DFT results

r2SCAN run on MgB2C3 (No. 15) finished: modulus of rigidity (G) = 110 GPa, Young's modulus of elasticity = 268 GPa
AFQMC on cohesion (against r2SCAN+rVV10) run on BeAlAsTe (No. 160) finished: change in cohesive energy on going from DFT to auxiliary-field QMC = -0.13 eV per atom
r2SCAN run on Sr3Ti4Si16N28 (P-43m) (remark: the magnetic order is undecided) finished: magnetization M = 0.04 μB/atom
r2SCAN+rVV10 run on CdBr2Cl3 (No. 2), (011)-oriented surface finished: surface energy σ = 0.22 J m-2
r2SCAN+U run on NaCr2W2OF11 (C2) finished: magnetization M = 0.00 μB/atom
r2SCAN run on Zn3MoO5 (No. 143) finished: volume per atom = 12.0 Å³/atom
r2SCAN+rVV10 run on Mn3Sn (Pmmn) finished: volume per atom = 15.9 Å³/atom [experimental value: Mn3Sn (P63/mmc): volume 15.77 Å³/atom (diffraction)]
r2SCAN run on Ti3NbFe8Sn4 (No. 221), (310)-oriented surface finished: surface energy σ = 1.79 J m-2
r2SCAN+DMFT at 600 K with a fixed double counting run on Ti9C2O4 (No. 165) finished: magnetic-ion character at the poorer band edge in DMFT, set to 0 if gapless or if a wide band determines the gap = 0.00 %
r2SCAN run on Cu4TaO4 (R-3m) finished: heat of formation = -1.15 eV per atom
r2SCAN run on SrGa2GeN4 (No. 178) finished: magnetization M = 0.00 μB/atom
r2SCAN run on bismuth oxide (No. 77) finished: ε_elec from r2SCAN = 3.98
r2SCAN run on triphosphorus pentanitride (No. 14) finished: K_0 = 105 GPa [experimental value: P3N5 (Imm2): bulk modulus 130.3 GPa (powder, high-pressure XRD)]
r2SCAN+U run on TiW2O6 (P21/c) finished: mass density = 8.37 g/cc, ΔE vs. competing phases = 7 meV atom⁻¹, electronic DOS g(E_F) = 0.03 per eV per atom
HSE06 run on Mn2O3 (Pbca) finished: volume per atom = 10.4 Å³/atom [experimental value: volume 10.44 Å³/atom (diffraction)]
r2SCAN run on LaCd2 (No. 191), (10-11)-oriented surface finished: work function Φ = 3.37 eV